Simulation summary

formula	space group	case	theory	remark	result	experiment
tetragonal V₅MnFe₄	P4/mmm	ε_biax = -1.5% in the (001) plane	GGA-PBEsol	-	lattice constant a 2.795 Å; lattice constant c 14.46 Å; density 7.834 g/cm³; mean distance to the nearest neighbour 2.444 Å; shortest distance from Fe to its first shell of neighbours 2.444 Å; longest distance from Fe to its first shell of neighbours 2.463 Å	-
rhombohedral C₆H₁₂N₃OP	R3m	under an applied pressure of 2 GPa	HSE12s	-	mean electron effective mass 0.93 m_e	-
Pd8Sn3	C2/m	+1.5% uniaxial strain along [100]	r²SCAN+D3(BJ)-ATM	doubtful: the average over energy may be far from the value at the Fermi level itself, and can even change the other way	density of states within about 0.4 eV of the Fermi level 0.400 states/eV per atom	-
Bi3Se4	R-3m	+1% uniaxial strain along [0001]	GFN1-xTB (tight binding)	doubtful: it relaxed to a cell whose proportions differ from the given one's by over 8%	volume 25.9 Å³/atom	unstrained Bi3Se4 (R-3m): volume = 29.67 Å³/atom (diffraction)